orthorhombic Nb2MgO6 in Pbcn by DFT-r2SCAN (remark: of the electrons alone, at long wavelengths) => refractive index 2.13, birefringence 0.200
C15 Ir2Y, on the r2SCAN structure by RPA => cohesive energy 7.06 eV per atom
Ca3Al2Si3O12 in Ia-3d by RPBE => isotropic shear modulus 91.0 GPa, isotropic Young's modulus 225 GPa, isotropic Poisson's ratio 0.234, elastic constant C11 266 GPa, elastic constant C12 78.4 GPa, elastic constant C13 78.4 GPa [experiment: shear modulus 104 GPa (garnet), Poisson's ratio 0.24 (grossular, isotropic mean value for mineral), C11 321.7 GPa (grossular, garnet, single crystal, 298 K, 99 mol% grossular), C12 91.2 GPa (grossular, garnet, single crystal, 298 K, 99 mol% grossular)]
orthorhombic Tl3AsS4 in Pnma, on the r2SCAN+rVV10 structure by r²SCAN0 => calculated band gap 3.04 eV [experiment: band gap 1.8 eV]
CeIr2 in Fd-3m by HSEsol => net magnetic moment 0.32 μB per atom
zircon-type VLuO4 in I41/amd by HSEsol => volume 12.5 Å³ per atom [experiment: volume 12.80 Å³/atom (298 K, diffraction)]
cubic Sc2O3 in Ia-3 by r²SCAN+D3 => electronic permittivity 4.26 [experiment: electronic permittivity 4 (square of refractive index)]
monoclinic AuCl3 in P21/c by DFT-HSE06 => lattice constant a 7.272 Å, lattice constant b 11.755 Å, lattice constant c 7.017 Å, cell angle β 115.96 degrees [experiment: a = 6.57, b = 11.04, c = 6.44 Å (X-ray cell quoted from Acta Cryst. 11, on the paper's own axes)]
tetragonal Ru2USi2 in I4/mmm by LAK => spin moment of U 2.36 μB [experiment: ordered moment 0.03 μB (for U, low temperature ordered moment)]
barite-type PbSO4 by LAK => volume 13.6 Å³ per atom
chalcopyrite AlCuS2 in I-42d by PBE0 => lattice constant a 5.335 Å, lattice constant c 10.477 Å [experiment: a = 5.336, c = 10.444 Å (chalcopyrite)]
Ru2VGe in Fm-3m by vdW-DF3-opt2 (remark: in its own antiferromagnetic order) => net magnetic moment 0.00 μB per atom